Simulation summary

Task: estimate the PBEsol result for substitutional In on the Zn site (In_{Zn}) in zinc-blende ZnO (1 out of 16).
Answer: lattice constant a 4.597 angstrom, mean dopant-site bond length (CN = 4) 2.090 angstrom and atomic volume change ΔΩ/Ω0 2.572 %

Task: estimate the LDA result for a two-dimensional crystal of As2 Se3 in C2/m (1-layer).
Answer: calculated VBM–CBM gap 0.71 eV
In experiments on bulk As2 Se3 (amorphous), the optical gap is 1.76 eV (300 K, liquid quenched).

Q: What does PET-OMAD-S (machine-learned potential) give for Ge1 Si3 W2 in Amm2?
A: The lowest q = 0 optical phonon frequency ν_opt (minus sign if imaginary) is 145.4 1/cm.

Task: estimate the HSE06 result for substitutional Sb on the S site (Sb_{S}) (site 5 of 6) in Mo1 S3 Se1 W1 in Cm (16.7% Sb doping).
Answer: calculated widest band gap in the vicinity of the Fermi level 0.205 eV and calculated electronic gap between occupied and empty levels 0.000 eV

Task: estimate the PBEsol result for a neutral Ge-site vacancy (V_{Ge}) (next to 2 Ge and 2 Si) in Ge1 Si1 in Cm (30-atom supercell, Ge-rich conditions).
Answer: ΔEf 3.21 eV

Q: What does HSE06 give for a (001) thin film of La1 Sb1 (approximately 13 Å thick, with Lu on the outermost La sites)?
A: The calculated VBM–CBM gap is 0.00 eV.

Task: estimate the PBEsol result for the In1 O4 Sc1 Zn1(11-20) surface in R3m (5.1-Å-thick slab).
Answer: ionisation energy 5.41 eV

Task: estimate the AM05 result for a (10-11) thin film of Ni3 S2 (approximately 12 Å thick, with Al on the outermost Ni sites).
Answer: E_vac − EF 4.99 eV

Q: What does PET-OMat-S+D3(BJ) (machine-learned potential) give for a sheet of gray As in R-3m (2 layers)?
A: The cleaving energy is 0.77 J m-2.

Q: What does HSE06@PBE give for neutral Ge on the Si site (Ge_{Si}) in Ge5 Si1 in P3m1 (cell size N_atoms = 24) (remark: doubtful: the step to a band edge, which was taken from another method's bands, may not hold here)?
A: The calculated widest band gap in the vicinity of the Fermi level is 0.832 eV and the calculated electronic gap between occupied and empty levels is 0.832 eV.

Task: estimate the PET-OMat-S (machine-learned potential) result for Ba4 Ge3 Si5 in C2.
Answer: volume per atom 27.0 Å³ per atom

Task: estimate the r2SCAN result for Li2NbBiO6 in R-3.
Answer: volume per atom 11.2 Å³ per atom

Task: estimate the PBEsol result for neutral In on the P site (In_{P}) (3-fold site) in B1 In5 N4 P2 in P3m1 (cell size N_atoms = 36).
Answer: average outward displacement of the defect's nearest neighbors 0.218 angstrom and largest displacement of a host atom 0.225 angstrom

Task: estimate the PBE result for substitutional Bi on the Te site (Bi_{Te}) (next to 3 Be and 1 Cd) in Be1 Cd2 Te3 in P3m1 (1 out of 12) (remark: doubtful: it includes the strain energy of another functional's geometry).
Answer: substitution energy 1.78 eV

Q: What does PBE+rVV10L give for the (001) surface of ZnSb2 in Pa-3 (16.4 Å film)?
A: The electronic DOS in a window of about ±0.2 eV centered on the Fermi energy is 0.412 states/eV per atom.

Task: estimate the optB86b-vdW result for the (001) surface of pyrite-type SiP2 in Pa-3 (11.4 Å film) (remark: doubtful: it includes the strain energy of another functional's geometry).
Answer: surface formation energy 0.80 J m-2

Q: What does r2SCAN+rVV10 give for substitutional Ta on the Nb site (Ta_{Nb}) in C1 N2 Nb1 W2 in P3m1 (1 out of 4) (remark: doubtful: it includes the strain energy of another functional's geometry)?
A: The substitution energy is -0.12 eV.

Task: estimate the HSE06 result for a two-dimensional crystal of Ge1 O3 Ti1 in R-3 (1-layer).
Answer: EA 3.47 eV

Q: What does r2SCAN give for substitutional N on the C site (N_{C}) (site 8 of 8) in C8 Si7 Sn1 in Cm (12.5% N doping)?
A: The lattice constant a is 21.11 angstrom, the b-axis lattice constant is 3.144 angstrom, the c is 5.424 angstrom, the mean dopant-site bond length (CN = 4) is 1.910 angstrom and the atomic volume change ΔΩ/Ω0 is -0.862 %.

Task: estimate the MACE-MPA-0 (machine-learned potential) result for In4Ga6ScAlN12 in Cm.
Answer: transverse wave speed cT in a polycrystalline solid 3.232 km s⁻¹ and θD from the mean sound velocity 454.5 K

Task: estimate the GFN1-xTB (tight binding) result for Mo2 S3 Se1 in P-6m2 (remark: doubtful: it relaxed to a cell whose proportions differ from the given one's by over 8%).
Answer: calculated widest band gap in the vicinity of the Fermi level 0.680 eV and calculated electronic gap between occupied and empty levels 0.680 eV
Experiment gives Mo2 S3 Se1 (alloy, P63/mmc) an optical gap of 1.79 eV (1 layer, photoluminescence).

Task: estimate the HSE06 result for a neutral Se-site vacancy (V_{Se}) in a sheet of Ga2 S1 Se1 (cell size N_atoms = 36) (remark: doubtful: the k-mesh, or the interpolation on it, may be too coarse).
Answer: ionisation energy 6.19 eV

Task: estimate the HSE06@PBE result for the Ge1 Se1 Sn1 Te1(110) surface in P4mm (8.9-Å-thick slab) (remark: doubtful: the step to a band edge, which was taken from another method's bands, may not hold here).
Answer: ionisation energy 4.59 eV

Q: What does MACE-MPA-0 (machine-learned potential) give for Pb2 S1 Se1 in P3m1?
A: The C11 is 41.02 GPa, the C12 is 44.54 GPa, the C13 is 6.77 GPa, the C33 is 64.13 GPa and the C44 is 9.53 GPa.

Task: estimate the LDA result for Br2 Cu6 F1 I3 in P31m.
Answer: formation energy per atom -0.43 eV/atom

Q: What does HSE06@PBE give for a neutral O vacancy in rhombohedral BiAlO3 in R3c (40-atom cell)?
A: The calculated widest band gap in the vicinity of the Fermi level is 1.759 eV and the calculated electronic gap between occupied and empty levels is 1.562 eV.

Task: estimate the PBE result for the (100) surface of Sb2POCl in P4/nmm (7.8 Å film).
Answer: EA 4.18 eV

Task: estimate the WC result for the (111) surface of PdSb2 in Pa-3 (11.2 Å film).
Answer: calculated VBM–CBM gap 0.00 eV
When bulk PdSb2 (Pa-3) is measured, the band gap is 0 eV (a metal, no gap).

Task: estimate the PBEsol result for Ga7 Li4 Pt4 Zn1 in Fd-3m (widely separated impurity pair).
Answer: minimum distance between the two zinc atoms 5.273 angstrom

Task: estimate the PBE result for B8 Cr1 Mo1 in C2/m.
Answer: electronic DOS in a window of about ±0.4 eV centered on the Fermi energy 0.126 states/eV per atom

Q: What does r2SCAN give for P2 W1 in P-6m2?
A: The bulk modulus K is 160 GPa.
When P2 W1 (Cmc21) is measured, the bulk modulus is 234 GPa (equation-of-state fit to compression data).

Task: estimate the optB88-vdW result for NbV3Se8 in C2/m.
Answer: calculated VBM–CBM gap 0.00 eV